Computed values

formula	space group	system	observed	theory	mean atomic volume [A^3/atom]
gallium scandium oxide (Ga<sub>3</sub>ScO<sub>6</sub>)	Cm	-	-	GGA-PBE	11.7
CsO<sub>3</sub>Cl	Pmn2<sub>1</sub>	+3% biaxial strain in the (100) plane	unstrained CsO3Cl (R3m): volume 19.67 Å³/atom (298 K, diffraction)	LDA	17.5